Calculated properties

At the GGA-PBEsol level, ScFe4P2 (space group No. 136) shows a lattice parameter a of 6.795 angstrom, a cell parameter along the c axis of 3.518 angstrom, a calculated density of 6.752 g/cc, a nearest-neighbor distance averaged over all atoms of 2.275 angstrom and a shortest interatomic contact of 2.207 angstrom. When it is measured, a = 6.962 Å (X-ray diffraction).

At the N12-SX level, the Li2TeS3 (001) surface (space group No. 14) (7.7 Å slab) shows a calculated E_g^dir of 1.931 eV. Measurements on bulk Li2TeS3 (P21/c) find an optical gap of 1.95 eV (at an unstated temperature, from the optical absorption spectrum).

At the HSE level, the Hf2PdCu2 (100) surface (space group No. 127) (10.2 Å slab) shows a calculated bandgap of 0.0 eV.

At the GGA-PBEsol level, Sr2PdGa10 (space group No. 139) shows a heat of formation of -0.5 eV/atom.

According to GGA-PBEsol, KCrSeTe (space group No. 160) has a maximum site-projected spin moment of 3.033 μ_B.

At the GGA-PBEsol level, Se-site P (P_Se) (site 1 of 2) in a sheet of Ge4SSe2Te (substituted fraction x = 1/8) (remark: doubtful) shows a net spin magnetization integrated over the cell of 0.386 μ_B and a maximum site-projected spin moment of 0.034 μ_B.

At the GGA-PBEsol level, the TaNb2O6 (001) surface (space group No. 136) (8.7 Å slab) shows a near-Fermi-level density of states (DOS, window half-width ≈ 0.2 eV) of 0.441 states/eV per atom.

According to r²SCAN, a neutral vacancy on the In sublattice (V_In) (6-fold site) in In3Ga3S8 (space group No. 44) (28-atom simulation cell) has a near-Fermi-level density of states (DOS, window half-width ≈ 0.4 eV) of 0.110 states/eV per atom.

At the r²SCAN level, the Ta3W2Mo2 (010) surface (space group No. 2) (11.9 Å slab) shows a nearest-neighbor distance averaged over all atoms of 2.664 angstrom, a vertical distance between the film's topmost and bottommost nuclei of 10.69 angstrom and a shortest interatomic contact of 2.578 angstrom.

At the rev-vdW-DF2 level, Ni3Cu4 (space group R3m) (remark: doubtful: it includes the strain energy of another functional's geometry) shows a heat of formation of 0.0 eV/atom.

At the GGA-PBEsol level, Rb2KCu3P2 (space group R-3m) shows an effective mass of electrons of 0.45 m_e.

According to HSE, a neutral In vacancy (6-fold site) in MgSnIn4Se8 (space group R3m) (28-atom cell) has a near-Fermi-level density of states (DOS, window half-width ≈ 0.4 eV) of 0.114 states/eV per atom.

According to HSE, WMoS2SeTe (space group No. 156) has a calculated highest occupied to lowest unoccupied eigenvalue gap of 0.055 eV.

At the HISS level, Cl-site Br (Br_Cl) (site 2 of 2) in Fr2TaOCl5 (space group No. 107) (substituted fraction x = 1/20) shows a calculated largest energy gap near the Fermi level of 4.683 eV and a calculated highest occupied to lowest unoccupied eigenvalue gap of 4.683 eV.

At the r2SCAN+SOC level, a neutral Ga interstitial in Sr2IrCu3Ga4 (space group P-4m2) (30-atom cell) shows a near-Fermi-level density of states (DOS, window half-width ≈ 0.4 eV) of 0.411 states/eV per atom.

At the r²SCAN level, a (010)-cut slab of Y2ScRh3 (≈14-Å-thick layer, film plane {110} in the underlying cubic frame, outermost Rh exchanged for Ir) shows a calculated bandgap of 0.0 eV.